Computed values

TaMoCo4 (space group #216), on the lattice of HfMoCo4 | DFT-LDA | magnetic moment: 0.00 μB/atom
ZrRuSn (space group #189), on the lattice of ZrRuAl | HSE | magnetic moment: 0.06 μB/atom
Mn2GaSi (space group P4/mmm) | GGA-PBEsol | magnetic moment: 0.98 μB/atom
Ni2Si (space group #225), on the lattice of Ir2Si | r²SCAN+rVV10 | magnetic moment: 0.13 μB/atom
CoAg5 (space group #65) | vdW-DF-cx (remark: not the ground state) | magnetic moment: 0.27 μB/atom
Gd3RhZn2 (space group #123) | DFT-LDA | magnetic moment: 3.71 μB/atom
CrAu4 (space group C2/m), +1.5% biaxial strain in the (001) plane | DFT-LDA | magnetic moment: 0.00 μB/atom
HfRePtSe6 (space group P3m1) | mBEEF | magnetic moment: 0.18 μB/atom
Mn3ZnC (space group #221), +2.4% biaxial strain in the (110) plane, other dimensions held | HSE | magnetic moment: 2.23 μB/atom [experiment: unstrained Mn3ZnC (cubic perovskite, Pm-3m): saturation moment per atom 0.942 μB (ferromagnetic cubic phase, extrapolated from 231 K)]
La2VNiO6 (space group #148) | r²SCAN (remark: not the ground state) | magnetic moment: 0.30 μB/atom
MnCo3 (space group R-3m), on the lattice of RuCo3 | GGA-PBEsol (remark: doubtful) | magnetic moment: 0.83 μB/atom [experiment: unstrained Co0.75Mn0.25 (alloy, Fm-3m): saturation moment per atom 0.5 μB (magnetisation)]
MnSiO3 (space group R-3), -0.8% biaxial strain in the (0001) plane | HSE | magnetic moment: 0.00 μB/atom
CaNi4O8 (space group R-3m) | optB86b-vdW+U | magnetic moment: 0.15 μB/atom
Ti2PdAg (space group #225) | DFT-LDA | magnetic moment: 0.00 μB/atom
TiV2S4Se2 (space group #164), on the lattice of TiSn2S4Se2 | rVV10 | magnetic moment: 0.24 μB/atom
TaMo2CrN2 (space group #99) | GGA-PBEsol | magnetic moment: 0.28 μB/atom
Ta3Fe (space group #123) | SOGGA | magnetic moment: 0.11 μB/atom
Hf2MnRu (space group Fm-3m) | DFT-LDA | magnetic moment: 0.06 μB/atom
VMnIrNi (space group #47), +2% uniaxial strain along [100], other dimensions held | PBEsol+SOC (remark: doubtful) | magnetic moment: 0.49 μB/atom
LaLuFe2O6 (space group #155) | DFT-LDA | magnetic moment: 0.63 μB/atom
HfFe4Pd (space group #216), +4.5% shear strain between [110] and [001] | r²SCAN | magnetic moment: 1.59 μB/atom
Fe2CoSi (space group #216), on the lattice of Fe2CoGe | BEEF-vdW | magnetic moment: 1.27 μB/atom [experiment: unstrained Fe2CoSi (F-43m): saturation moment per atom 1.3 μB (polycrystal, 1.8 K, SQUID magnetometry)]
Lu5Co4Cu (space group P4/mmm) | AM05+SOC | magnetic moment: 0.07 μB/atom
B2 FeAl | HSE | magnetic moment: 0.39 μB/atom
RuCo2Ag (space group P3m1), at 6 GPa | r²SCAN | magnetic moment: 0.84 μB/atom
FeIr4 (space group R-3m) | DFT-LDA | magnetic moment: 0.37 μB/atom
TiCrNiAl (space group F-43m), +2.4% uniaxial strain along [001], other dimensions held | HSE | magnetic moment: 1.25 μB/atom
Ni3In (space group Pm-3m), -2.4% uniaxial strain along [001] | WC | magnetic moment: 0.17 μB/atom
FePbF6 (space group #148) | r²SCAN | magnetic moment: 0.52 μB/atom
SrRuO4F (space group #12), on the lattice of CaRuO4F | AM05 | magnetic moment: 0.15 μB/atom
Ta3W6NbCo2 (space group #71) | rVV10 | magnetic moment: 0.23 μB/atom
Heusler NbCo2Al (space group #225), +4.5% shear strain between [001] and [110] | r²SCAN | magnetic moment: 0.50 μB/atom [experiment: unstrained NbCo2Al (L2_1, Fm-3m): saturation moment per atom 0.338 μB]